Simulation summary

Calculations on TiAgSn in #216 with LDA (remark: not the ground state) yield a magnetic moment of 0.09 μB per atom.

With LAK, we obtain for Ta2CrCo in Fm-3m a magnetic moment of 0.27 μB per atom.

With r2SCANh, we obtain for Gd3GaO6 in #146 a magnetic moment of 2.10 μB per atom.

With LDA, we obtain for CaCo2O6 in #162 (lattice fixed to that of CaIr2O6) a magnetic moment of 0.45 μB per atom.

With LDA (VWN), we obtain for MnCu in #123 a magnetic moment of 0.00 μB per atom.

With r2SCAN, we obtain for MnCoRhSn in #47 (remark: doubtful: it relaxed to a cell whose proportions differ from the given one's by over 8%) a magnetic moment of 1.32 μB per atom. As measured, MnCoRhSn (F-43m) has a saturation moment per atom of 1.208 μB (5 K, SQUID magnetometry).

With r2SCAN+rVV10, we obtain for Mn2Mo in #69 (remark: doubtful) a magnetic moment of 1.63 μB per atom.

Calculations on CrCu3 in #225 with LDA (remark: not the ground state) yield a magnetic moment of 0.81 μB per atom.

With r2SCAN+rVV10, we obtain for ZrTiZn4 in #216 a magnetic moment of 0.43 μB per atom.

With r2SCAN+rVV10, we obtain for FrFeF6 in #166 a magnetic moment of 0.38 μB per atom.

With HLE17, we obtain for FeCd3Se4 in P-42m a magnetic moment of 0.00 μB per atom.

With PBEsol, we obtain for D019 Fe3Sn in P63/mmc (+1.2% biaxial strain in the (0001) plane) a magnetic moment of 1.67 μB per atom. Experimentally, Fe3Sn (P63/mmc) has a net moment of 1.7 μB/atom (at 2 K, by SQUID magnetometry, on a single crystal).

With HSE06, we obtain for CuAu-I-type MnPd (-2.25% [110] uniaxial strain) a magnetic moment of 0.00 μB per atom.

With HSE06, we obtain for IrNi5 in #65 (remark: doubtful: the cell isn't fully relaxed) a magnetic moment of 0.91 μB per atom.

Calculations on Sr2CoCu in #160 with PBEsol+SOC yield a magnetic moment of 0.06 μB per atom.

With r2SCAN, we obtain for BaMnSnSb in Cmcm a magnetic moment of 1.05 μB per atom.